Simulation summary

vdW-DF-cx gives CsReN2F2 (C2/c) (uniaxial strain ε = +1% along [100]) a calculated band gap of 1.09 eV. DFT (PBEsol) predicts that VPF (Cmmm) (remark: not the ground state) has a net magnetic moment of 0.36 μB/atom. HSE06@PBE predicts that a 2D slab of WMoS4 (uniaxially strained by +0.8% along a shortest lattice vector) has a calculated smallest direct gap of 2.359 eV. PBE+D3 gives ZnSiN2 (P3m1) (remark: doubtful: it includes the strain energy of another functional's geometry) a formation energy of -0.57 eV/atom. DFT (PBE) gives GaNO4 (P3221) a density of 3.861 g/cm³, a mean distance to the nearest neighbour of 1.471 Å, a lattice constant a of 4.506 Å, a lattice constant c of 10.84 Å and a mean distance from the Ga site to its 4 nearest neighbours of 1.898 Å. DFT-LDA gives MoSeO4 (P2/m) (at 2.5 GPa) a volume of 11.2 Å³/atom. BLYP predicts that TiAlSb2 (P-4m2) has a net magnetic moment of 0.24 μB/atom. PET-MAD-S 1.6 (machine-learned potential) predicts that GeZnSSe (Pmm2) (remark: without LO-TO splitting) has a highest zone-center phonon frequency of 304 cm-1. r2SCAN meta-GGA gives La2FeTiS6 (Fm-3m) (at 6 GPa) a volume of 18.6 Å³/atom. GW (G0W0 from PBE) predicts that NaLiClBr (R3m) (pressurized to 0.5 GPa) has a calculated smallest direct gap of 7.056 eV. revPBE+SOC gives WPt (P4/mmm) (uniaxial strain ε = -4.5% along [110]) a calculated band gap of 0.00 eV. DFT (PBEsol) predicts that Ca2MnFeSi2 (P-4m2) has a lattice constant a of 3.875 Å, a lattice constant c of 7.486 Å, a density of 3.650 g/cm³, a mean distance to the nearest neighbour of 2.547 Å, a shortest distance from Ca to its first shell of neighbours of 2.962 Å and a longest distance from Ca to its first shell of neighbours of 3.112 Å. SevenNet-l3i5 (machine-learned potential) gives Ba2SnRuO6 (Fm-3m) a bulk modulus of 149 GPa. DFT (PBEsol) gives chalcopyrite MgSiN2 (I-42d) a static dielectric constant of 9.1. When MgSiN2 (Pna21) is measured, the static permittivity is 10 (powder). GFN1-xTB (tight binding) predicts that SnSi5C6 (P3m1) (pressurized to 3 GPa) has a volume of 11.4 Å³/atom. r2SCAN meta-GGA predicts that ScInN2 (R-3m) has a lowest optical phonon at the zone centre (negative if imaginary) of 137.5 cm⁻¹, a mean electronic relative permittivity of 8.129, a long-wavelength refractive index (mean over directions) of 2.851 and a birefringence (extraordinary less ordinary index) of -0.072.